DFT results

Calculations on MnPt7 (Fm-3m) with MACE-MPA-0 (machine-learned potential) (remark: not the ground state) yield a polycrystalline P-wave velocity of 4.200 km/s, a transverse sound velocity v_t of the polycrystalline aggregate of 1.899 km/s and a Θ_D (elastic) of 255.8 K.
With r2SCAN+D3(BJ), we obtain for ordered MgSi0.5Ge0.5P0.5Sb1.5 (P1) (remark: doubtful) a total (electronic + ionic) dielectric constant of 13.1.
With DFT-r2SCAN, we obtain for Mg2Pb4TeSSe4 (C2/m) a crystal density of 6.939 g cm⁻³, an avg. NN distance r_NN of 2.876 angstrom, a cell parameter a of 7.353 angstrom, a b lattice parameter of 12.83 angstrom, a unit-cell edge length c of 7.341 angstrom and an angle between the a and c axes of the conventional cell of 110.7 deg.
Calculations on Ca2CoO3 (P-3m1) with DFT-r2SCAN yield a crystal density of 4.306 g cm⁻³, an avg. NN distance r_NN of 2.266 angstrom, a cell parameter a of 3.268 angstrom, a unit-cell edge length c of 7.799 angstrom and an average distance from the Co site to its 6 nearest neighbors of 2.190 angstrom.
Calculations on Cs2RhF5 (P4/mmm) with DFT-PBEsol (remark: doubtful: the gap is so narrow that the bands may be crossed or inverted) yield a calculated bandgap of 0.09 eV.
Calculations on NbTa2Mo (Fm-3m) with WC yield a N(E) within ~0.2 eV of E_F of 1.107 states/eV per atom and a Fermi velocity averaged over the Fermi surface of 5.880 10⁵ m/s.
With PET-MAD-S 1.6 (machine-learned potential), we obtain for BaMgAg2Si (I-4m2) a bulk modulus B of 53 GPa.
Calculations on Ca3SiO (Imma) (-3.6% uniaxial strain along [010], other dimensions held) with r2SCAN+D4 yield an energy relative to the unstrained structure of 12.83 meV atom⁻¹ and a uniaxial tensile stress (negative in compression) of -5.758 GPa.
Calculations on ordered Sc0.25In0.25Ga0.5N (Cm) with DFT-PBEsol yield an E_form of -0.52 eV per atom.
Calculations on CuAuAl2S4 (I-4) with DFT-HSE06 (remark: doubtful: the cell and its end members may not have kept one structure) yield an energy relative to the composition-weighted average of CuAlS2 and AuAlS2 in their I-42d forms of 2.177 meV atom⁻¹.
With DFT-r2SCAN, we obtain for NbRh2Zn (Fm-3m) a volume of 14.6 Å³ per atom.
Calculations on TlAlPAs (Cc) with r2SCAN50 yield a calculated min. direct gap of 3.227 eV.
With DFT-PBEsol, we obtain for CsC2O2 (C2/m) (-1.2% uniaxial strain along [010]) an energy relative to the unstrained structure of 0.224 meV atom⁻¹ and a uniaxial tensile stress (negative in compression) of -0.321 GPa.
With PBEsol+D3, we obtain for CaMg2Se3 (P-3m1) a volume of 21.8 Å³ per atom.
Calculations on ScSi2 (Cmcm) with DFT-HSE06 yield a volume of 16.6 Å³ per atom. Experimentally, ScSi2 (P6/mmm) has a volume of 14.97 Å³/atom (diffraction).
With DFT-r2SCAN, we obtain for AlB2N3 (I-4m2) (+1% biaxial strain in the (001) plane) a strain perpendicular to the (001) plane of -0.557 %.